PW91 predicts that the (11-20) WC-type NNb surface (5.9 Å film) (remark: doubtful: it includes the strain energy of another functional's geometry) has a surface energy of 3.0 J/m². DFT-PBEsol gives a neutral Ti-on-Ge antisite in Mg2TiGeO6 (R3) (40-atom cell) a mean outward shift of the defect site's first shell of neighbours of 0.039 Å and a largest shift of a host atom of 0.061 Å. PET-MAD-S 1.6 (machine-learned potential) predicts that orthorhombic GeSi3W2 (Amm2, #38) (remark: without LO-TO splitting) has a highest zone-center phonon of 416 cm⁻¹. DFT-PBE gives Sn substituting for Al in GaAl2Sb2As (Cm) (1 in 10) (remark: doubtful) a substitution energy of 0.9 eV. DFT-PBE gives Se-site As (AsSe) (site 1 of 2) in trigonal S3SeZn4 (P3m1, #156) (25% As) a lattice constant a of 3.879 Å, a lattice constant c of 25.67 Å, a mean distance from the doped site to its 4 nearest neighbours of 2.497 Å and a change in volume per atom of -0.135 %. rev-vdW-DF2 predicts that an atomically thin sheet of trigonal Ge2Sb2Se5 (P-3m1, #164) (1 layer) has an electron affinity of 4.9 eV. rev-vdW-DF2 gives an atomically thin sheet of monoclinic MoTe4W (C2/m, #12) (2 layers) (remark: doubtful) an electron effective mass of 0.60 electron masses. DFT-PBEsol gives monoclinic Fe2Ni3 (C2/m, #12) (remark: doubtful: it includes the strain energy of another functional's geometry) a formation energy of 0.0 eV per atom. r²SCAN+rVV10 predicts that an atomically thin sheet of orthorhombic S3SeSn2 (Pmc21, #26) (2 layers) (remark: doubtful) has an electron affinity of 5.3 eV. HSE06+D3(BJ) gives a sheet of BiSbOS2 (remark: doubtful) an electron affinity of 2.8 eV. DFT (LDA) gives the (10-11) CaAl2Si2-type As2BaCd2 surface (13.9 Å film) an ionization energy of 4.4 eV. hybrid DFT (HSE06) predicts that the (100) tetragonal Al2Ru surface (I4/mmm, #139) (4.7 Å film) has a calculated band gap of 0.0 eV. Measurements on bulk Al2Ru (Fddd) find a band gap of 0.3 eV (polycrystal, 95% dense, Arrhenius fit of resistivity above 500 K). SCAN gives the (0001) hexagonal GeSi surface (P-6m2, #187) (12.9 Å film, hydrogen-capped) an ionization energy of 4.6 eV. DFT-PBE predicts that B-site P (PB) in tetragonal B2Nb3 (P4/mbm, #127) (1 in 12) (remark: doubtful: it includes the strain energy of another functional's geometry) has a substitution energy of -0.5 eV. DFT-PBEsol gives the (100) orthorhombic GeNiPtSi surface (Pmn21, #31) (7.0 Å film) a work function of 4.9 eV. DFT-PBEsol gives the (11-20) trigonal CdMgS2 surface (P3m1, #156) (8.1 Å film) an electron affinity of 3.7 eV. DFT-PBE predicts that monoclinic As4GaIn5PSb (Cm, #8) has a density of 5.208 g/cm³, a mean distance to the nearest neighbour of 2.612 Å, a lattice constant a of 14.41 Å, a lattice constant b of 4.349 Å, a lattice constant c of 12.33 Å and a β of the conventional cell of 115.2 °. DFT (r2SCAN) predicts that orthorhombic GeHfO4 (Cmmm, #65) has a lattice constant a of 6.486 Å, a lattice constant b of 6.623 Å, a lattice constant c of 3.044 Å, a density of 8.001 g/cm³, a mean distance to the nearest neighbour of 1.932 Å and a shortest distance between two atoms of 1.883 Å. DFT (LDA) predicts that monoclinic Ag4AuBi (C2, #5) has a density of states within about 0.4 eV of the Fermi level of 0.308 states/eV per atom and an energy of mixing from Au5Bi and Ag5Bi in the R32 structure of -22.17 meV/atom. DFT-PBE predicts that the (001) surface of IrO2 (P42/mnm) (8.0 Å film) has a mean distance to the nearest neighbour of 1.934 Å, a distance between the film's outermost nuclei of 6.361 Å and a shortest distance between two atoms of 1.898 Å. r²SCAN+rVV10 gives trigonal Mo4SSe3Te4 (P3m1, #156) a lattice constant a of 3.402 Å and a lattice constant c of 27.08 Å. DFT (r2SCAN) gives the (001) B1 AsY surface (8.7 Å film) (remark: doubtful: it includes the strain energy of another functional's geometry) a surface energy of 0.7 J/m². PBE+D3(BJ) gives a sheet of LaYTe6 (Amm2) (1 layer) (remark: doubtful) a cleavage energy of 0.4 J/m². MACE-MPA-0 (machine-learned potential) gives neutral Ta on the Hf site (TaHf) in tetragonal C3HfNbTa (I4mm, #107) (30-atom cell, from the pure elements) a formation energy of 0.8 eV. MACE-MPA-0 (machine-learned potential) predicts that the (10-10) trigonal GaInO6Sc2 surface (P-3m1, #164) (5.8 Å film) has a surface energy of 0.9 J/m². DFT-PBE gives a neutral Ca-site vacancy (VCa) in orthorhombic Ca2O4Pb (Pbam, #55) (28-atom cell) a net spin moment of the cell of 2 μB and a largest spin moment on one atom of 0.224 μB. DFT (LDA) gives the (10-10) surface of TaMoN2 (P-3m1) (9.9 Å film) a work function of 4.6 eV. DFT-PBE predicts that the (110) surface plane of orthorhombic tridymite (O2Si) (C2221, #20) (4.4 Å film) has an electron affinity of 3.0 eV. Experiment gives O2Si (amorphous) an electron affinity of 0.9 eV (298 K). vdW-DF predicts that an atomically thin sheet of trigonal AlO3Sc (P3m1, #156) (1 layer) (remark: doubtful) has an electron affinity of 6.4 eV. optB88-vdW predicts that an atomically thin sheet of tetragonal Cu2S4W (P-42m, #111) (4 layers) has an electron affinity of 4.6 eV. DFT-PBEsol predicts that cubic Br6Rb2Sb (Fm-3m, #225) has a volume of 33 Å³ per atom. When Br6Rb2Sb (I41/amd) is measured, the volume is 34.54 Å³/atom (diffraction). DFT-PBE gives the (001) orthorhombic Ni3Pd2 surface (Immm, #71) (13.5 Å film) a surface energy of 1.6 J/m².